First-principles data

| crystal | symmetry | system | method | remark | result | expt. |
|---|---|---|---|---|---|---|
| Sr2Al3 | Fdd2 | - | DFT-r2SCAN | - | electron-phonon coupling constant λ 0.779; average distance an electron travels between collisions at room temperature 2.154 nm | - |
| BaPbF2Br2 | P4mm | - | DFT-HSE06 | - | calculated minimum direct band gap 4.435 eV | - |
| La2YCuO6 | P2/m | - | MS-PBEl | - | hole conductivity effective mass (directional harmonic mean) 2.443 mₑ | - |
| HfSi6C2Ge5 | R3m | - | MACE-MPA-0 (machine-learned potential) | - | elastic stiffness constant C44 22.34 GPa; ν_H 0.346; longitudinal sound velocity v_l (polycrystalline) 5.199 km s⁻¹; transverse acoustic velocity v_T in polycrystalline form 2.524 km s⁻¹; Debye temperature Θ_D from the average sound velocity 316.1 K | - |
| Cu3AsS4 | P-43m | - | PET-MAD-S 1.6 (machine-learned potential) | - | lowest optical-branch frequency at the BZ center (negative for an imaginary mode) 84.28 cm^-1 | - |
| AgCuGa4 | P4/mmm | - | r2SCAN+D3(BJ) | - | ΔH_f -0.01 eV per atom | - |
| AlBP2 | Pmc21 | - | M06-2X | - | calculated electronic band gap 3.26 eV | - |
| CdI2-type HfS2 | - | - | rVV10 | - | cell volume per atom 22.7 Å³ per atom | - |
| L12 TiIr3 | - | (001)-plane biaxial strain: +2%, cell clamped out of plane | DFT-PBEsol | - | calculated electronic band gap 0.00 eV | - |
| CsK2H6N3 | Cm | - | revTPSS | - | effective mass of electrons 0.44 mₑ | - |
| MoHf2C3 | P3m1 | - | DFT-PBEsol | without LO-TO splitting | ω_max(Γ) 711 cm^-1 | - |
| cubic YOF | F-43m | - | PET-OMat-S (machine-learned potential) | - | lowest optical-branch frequency at the BZ center (negative for an imaginary mode) 245.9 cm^-1; isotropic average of the lattice thermal conductivity tensor at room temperature 9.126 W m-1 K-1; lattice thermal conductivity (κ_xx + κ_yy + κ_zz)/3 at room temperature with one isotope per element 9.127 W m-1 K-1 | - |
| BaSnO3 | Cmcm | - | DFT-r2SCAN | - | average high-frequency dielectric constant 4.246; long-wavelength index of refraction (isotropic average) 2.061 | BaSnO3 (cubic perovskite, Pm-3m): electronic permittivity 3.39 (single crystal, melt-grown, ellipsometry), refractive index 2.35 (single crystal, at 355 nm) |
| CaRu2GeAs | I4mm | lattice fixed to that of SrRu2GeAs | r2SCAN+SOC | - | density of electronic states g(E) within roughly 0.2 eV on either side of the Fermi level 0.528 states/eV per atom | - |
| ordered Ba0.5Sr0.5SO4 | R-3 | lattice fixed to that of BaSrSe2O8 | AM05 | - | calculated minimum direct band gap 5.637 eV | - |
| Ta2Cu | I4/mcm | - | EAM (force field) | - | cell volume per atom 15.8 Å³ per atom | - |
| ScTlSnBr6 | P312 | - | DFT-PBEsol | without LO-TO splitting | ω_max(Γ) 228 cm^-1 | - |
| TeSeO6 | R-3 | - | evGW0@r2SCAN | - | calculated electronic band gap 2.98 eV | - |
| CsRbAgSb | Ama2 | - | GW (G₀W₀@HSE06) | - | calculated electronic band gap 2.22 eV | - |
| MgLi2SnTe4 | I-4 | at 2 GPa | WC | - | lowest optical-branch frequency at the BZ center (negative for an imaginary mode) 19.72 cm^-1 | - |
| Zr2AuGa | Cmmm | - | rev-vdW-DF2 | - | density of electronic states g(E) within roughly 0.2 eV on either side of the Fermi level 0.807 states/eV per atom; average Fermi velocity 4.411 10⁵ m/s | - |
| Hf3ZnN | Pm-3m | - | DFT-r2SCAN | - | mass density 12.24 g/cm^3; mean NN distance 2.366 angstrom; lattice parameter along the a axis 4.369 angstrom; mean Hf-site bond distance (CN = 2) 2.185 angstrom | - |
| PbGe8Si3 | P3m1 | under +0.75% shear between [1-100] and [11-20] | GFN1-xTB (tight binding) | without LO-TO splitting | ω_max(Γ) 372 cm^-1 | - |
| Sc3Sb2S | Immm | - | DFT-HSE06 | - | calculated electronic band gap 0.00 eV | - |
| TaPtCu | P-6m2 | - | DFT-HSE06 | - | Debye temperature Θ_D from the average sound velocity 301.0 K | - |
| Sr2PtCoSi2 | P-4m2 | - | AM05 | doubtful: it includes the strain energy of another functional's geometry | ΔH_f -0.62 eV per atom | - |
| MoAlB4 | P6/mmm | - | PET-OMat-S (machine-learned potential) | - | ΔH_f -0.17 eV per atom | - |
| CoB | Pnma | +1.6% biaxial strain in the (001) plane | r2SCAN+rVV10 | - | cell volume per atom 7.7 Å³ per atom | unstrained CoB (Pnma): volume 7.86 Å³/atom (diffraction) |
| PtZn3 | P4/mmm | - | DFT-r2SCAN | - | density of electronic states g(E) within roughly 0.4 eV on either side of the Fermi level 0.263 states/eV per atom; maximum phonon frequency at Γ (simulation cell) 187.5 cm^-1 | - |
| NdInOSe2 | P4/nmm | - | BEEF-vdW | - | density of electronic states g(E) within roughly 0.2 eV on either side of the Fermi level 0.903 states/eV per atom; spin polarization near the Fermi level 99.77 %; maximum local spin moment 2.930 μB | - |
| SrSbBiO6 | P312 | under uniaxial strain of +3% in the [11-20] direction, other dimensions fixed | DFT-r2SCAN | - | lowest optical-branch frequency at the BZ center (negative for an imaginary mode) 107.8 cm^-1; average high-frequency dielectric constant 3.738; long-wavelength index of refraction (isotropic average) 1.933 | - |
| Mo2RuNi | P4/mmm | - | MACE-MPA-0 (machine-learned potential) | - | K_0 268 GPa | - |